First-principles data

formula & space group & case & theory & remark & result & measured \\
\hline
Y2PTe & R3m & La substituting for Y (3-fold site), 1 in 14 & r²SCAN+SOC & doubtful: it includes the strain energy of another functional's geometry & energy of substitution 0.09 eV & - \\
Ag$_{5}$Cu(010) surface & Amm2, no. 38 & 8.4 Å film & DFT-PBEsol & - & work function 4.32 eV & - \\
thorium(IV) phosphide (Th$_{3}$P$_{4}$) & I-43d, no. 220 & point defect Se$_\text{P}$, 1 in 16 & DFT (LDA) & - & calculated occupied-unoccupied gap 0.000 eV & - \\
Ra$_{2}$AuO$_{3}$(001) surface & Immm, no. 71 & 20.1 Å film & DFT-HSE06 & - & calculated VBM–CBM gap 0.00 eV & - \\
KPb$_{2}$C$_{2}$O$_{6}$F & P6$_{3}$/mmc, no. 194 & - & DFT (LDA) & - & m$_{h}$* (harmonic average over directions) 0.775 m₀ & - \\
In$_{7}$GaTe$_{2}$Se$_{6}$ & Pm, no. 6 & neutral point defect V$_\text{In}$ (site 2 of 7), 32-atom cell & BEEF-vdW & doubtful & total magnetization of the cell 0.391 μB; largest on-site spin moment 0.035 μB & - \\
CdZn$_{5}$S$_{5}$Se & Cm, no. 8 & neutral point defect Se$_\text{S}$ (site 1 of 5), 36-atom cell, from the pure elements & AM05 & doubtful: it includes the strain energy of another functional's geometry & defect formation enthalpy ΔH$_{f}$ 0.29 eV & - \\
zircon dysprosium vanadate & - & - & DFT-PBEsol & - & largest on-site spin moment 4.873 μB & ordered moment = 9 μB (for Dy, 1.85 K) \\
Cr3Si-type triniobium aluminide & - & point defect As$_\text{Nb}$, 1 in 24 & SOGGA & doubtful: it includes the strain energy of another functional's geometry & energy of substitution -0.70 eV & - \\
In2Al3PAs4 & R3m & Ga substituting for In (site 2 of 2), 1 in 8 & DFT-HSE06 & - & calculated maximum gap around the Fermi energy 1.476 eV; calculated occupied-unoccupied gap 1.476 eV & - \\
GaAl$_{2}$P$_{3}$ & P6$_{3}$mc, no. 186 & - & DFT-PBEsol & - & calculated maximum gap around the Fermi energy 1.407 eV; calculated occupied-unoccupied gap 1.407 eV & - \\
HfTi$_{2}$VO$_{8}$ & Cm, no. 8 & - & SOGGA11 & - & largest on-site spin moment 0.910 μB & - \\
Ta$_{3}$TeI$_{7}$ & P6$_{3}$mc, no. 186 & point defect Se$_\text{I}$ (site 2 of 3), 1 in 28 & MS0 & doubtful: it includes the strain energy of another functional's geometry & energy of substitution -0.16 eV & - \\
Ru2PtGa3 & P4/mmm & neutral Pt vacancy, 24-atom cell, from the pure elements & DFT-PBEsol & - & defect formation enthalpy ΔH$_{f}$ 1.28 eV & - \\
RbMgMnCl6 & C2 & (100) surface, 13.0 Å film & DFT-HSE06 & - & largest on-site spin moment 3.851 μB & - \\
SrPdAuAs$_{2}$ & - & (100)-oriented slab, about 9 Å thick (on the ordered crystal's own axes), with Ag for the outermost Au & DFT-HSE06 & - & calculated VBM–CBM gap 0.00 eV & - \\
KNa2LaCl6 & R3 & neutral Cl vacancy (site 2 of 2), 30-atom cell & DFT-r2SCAN & - & calculated maximum gap around the Fermi energy 4.344 eV; calculated occupied-unoccupied gap 0.420 eV & - \\
MgZnTi$_{2}$O$_{6}$ & R3, no. 146 & - & rigid-ion Morse (force field) & - & Debye temperature from elastic wave velocities 626.4 K & - \\
Pd$_{3}$Au$_{2}$AgSn$_{6}$ & C2/m, no. 12 & - & DFT-HSE06 & - & N(E) within ~0.4 eV of E$_{F}$ 0.281 states/eV per atom & - \\
Ba$_{4}$Ag$_{2}$Ga & R-3m, no. 166 & neutral point defect V$_\text{Ag}$, 28-atom cell, from the pure elements & r²SCAN+SOC & doubtful: it includes the strain energy of another functional's geometry & defect formation enthalpy ΔH$_{f}$ 0.62 eV & - \\
B8 magnesium telluride & - & point defect Re$_\text{Mg}$, 1 in 18 & HSE06+SOC & doubtful & calculated maximum gap around the Fermi energy 1.178 eV & undoped MgTe (F-43m): band gap = 3.5 eV (quoted in the Experimental column of Table 1) \\
V$_{7}$Pd & I4/mmm, no. 139 & point defect Pt$_\text{Pd}$, 1 in 4 & SG4 & - & N(E) within ~0.4 eV of E$_{F}$ 1.040 states/eV per atom & - \\
MgCdZn$_{4}$Te$_{6}$ & P3m1, no. 156 & - & DFT-r2SCAN & - & lattice constant a 4.407 Å; c 21.75 Å & - \\
Ag$_{2}$CdGeSe$_{3}$Te(010) surface & Cm, no. 8 & 16.8 Å film & GAM & - & conduction band minimum below the vacuum level 4.69 eV & - \\